{"compound": "TiOs2Sn", "space_group": "Fm-3m", "method": "PET-MAD-S 1.6 (machine-learned potential)", "volume [Å³ per atom]": 15.5}
{"compound": "ZrSnS4", "space_group": "P3m1", "system": "(2,2) superlattice", "method": "HSE06+D3(BJ)", "calculated band gap [eV]": 1.84}
{"compound": "RhNiAl2", "space_group": "Pmma", "method": "optB86b-vdW", "density of states within about 0.2 eV of the Fermi level [states/eV per atom]": 0.423, "energy relative to the P4/mmm structure [meV/atom]": 1.72}
{"compound": "AgPdH3", "space_group": "P6_3/mmc", "system": "lattice parameters set to KPdH3 values", "method": "MACE-MPA-0 (machine-learned potential)", "lowest optical phonon at the zone centre (negative if imaginary) [cm⁻¹]": -461.4}
{"compound": "YAg2GaS4", "space_group": "I-4", "method": "DFT (PBEsol)", "lowest optical phonon at the zone centre (negative if imaginary) [cm⁻¹]": 27.06, "mean electronic relative permittivity": 6.772, "long-wavelength refractive index (mean over directions)": 2.602}
{"compound": "NaLiSrSiO4", "space_group": "I-4", "system": "-3% biaxial strain in (001), no Poisson relaxation", "method": "GW (G0W0@PBE)", "calculated band gap [eV]": 7.50}
{"compound": "WSTe", "space_group": "R3m", "system": "+2% biaxial strain in (0001), no Poisson relaxation", "method": "HSE06+D3(BJ)", "calculated smallest direct gap [eV]": 1.759}
{"compound": "CaSn2", "space_group": "P-3m1", "method": "hybrid DFT (HSE06)", "lowest optical phonon at the zone centre (negative if imaginary) [cm⁻¹]": 125.8}
{"compound": "RuIn3", "space_group": "P42/mnm", "system": "-1% biaxial strain in the (110) plane", "method": "HSE03", "calculated band gap [eV]": 0.39}
{"compound": "TiMo2Ru", "space_group": "I4/mmm", "system": "on the lattice of TiTa2Ru", "method": "DFT (r2SCAN)", "mean distance to the nearest neighbour [Å]": 2.728, "mean distance from the Mo site to its 14 nearest neighbours [Å]": 2.950}
{"compound": "CaPbHf2O6", "space_group": "Imm2", "method": "BLYP", "mean electronic relative permittivity": 5.152, "long-wavelength refractive index (mean over directions)": 2.270}
{"compound": "MgInZr8Au2", "space_group": "I4/mmm", "method": "DFT (PBEsol)", "energy of formation [eV per atom]": -0.29}
{"compound": "CuGaS2", "space_group": "Cc", "method": "PET-OMAD-S (machine-learned potential)", "volume [Å³ per atom]": 18.3, "observed": "CuGaS2 (I-42d): volume = 18.75 Å³/atom (diffraction)"}
{"compound": "RhPtZnSn", "space_group": "Pmmm", "method": "DFT (PBEsol)", "energy of formation [eV per atom]": -0.45}
{"compound": "CaGa3Al", "space_group": "I4mm", "system": "at p = 8 GPa", "method": "r2SCAN+D4", "density of states within about 0.2 eV of the Fermi level [states/eV per atom]": 0.167}
{"compound": "NbMoRh2Al4", "space_group": "P-4m2", "method": "DFT (LDA)", "density of states within about 0.2 eV of the Fermi level [states/eV per atom]": 0.744}
{"compound": "MgGa2SnO6", "space_group": "R3", "method": "DFT (r2SCAN)", "mean electron mass [electron masses]": 0.27}
{"compound": "PtPdTe4", "space_group": "P21/c", "method": "r2SCAN+rVV10", "density [g/cm³]": 9.281, "mean distance to the nearest neighbour [Å]": 2.721, "lattice constant a [Å]": 6.640, "lattice constant b [Å]": 6.623, "lattice constant c [Å]": 6.608, "β of the conventional cell [°]": 90.81}
{"compound": "WCuAl", "space_group": "Imma", "method": "BEEF-vdW", "energy of formation [eV per atom]": -0.07}
{"compound": "Zn2HgSe2Te", "space_group": "Cm", "system": "shear strain of +1.5% between the [100] and [010] directions", "method": "PET-MAD-S 1.6 (machine-learned potential)", "lowest optical phonon at the zone centre (negative if imaginary) [cm⁻¹]": 26.56}
{"compound": "Ba4P2O", "space_group": "Cmce", "system": "(001)-plane biaxial strain: -1%", "method": "DFT (PBEsol)", "remark": "doubtful", "mean electronic relative permittivity": 8.558, "long-wavelength refractive index (mean over directions)": 2.925}
{"compound": "CsLiZnSe2", "space_group": "I-4m2", "method": "DFT (r2SCAN)", "mean electron mass [electron masses]": 0.23}
{"compound": "MgTiIrGa", "space_group": "F-43m", "system": "uniaxial strain ∥ [111]: -1%", "method": "DFT (PBEsol)", "volume [Å³ per atom]": 14.6}
{"compound": "tetradymite-type Sb2SeTe2", "system": "at p = 3 GPa", "method": "r2SCAN+D3(BJ)", "calculated band gap [eV]": 0.00, "observed": "Sb2SeTe2 (R-3m) at ambient pressure: band gap = 0.34 eV (296 K, optical transmission)"}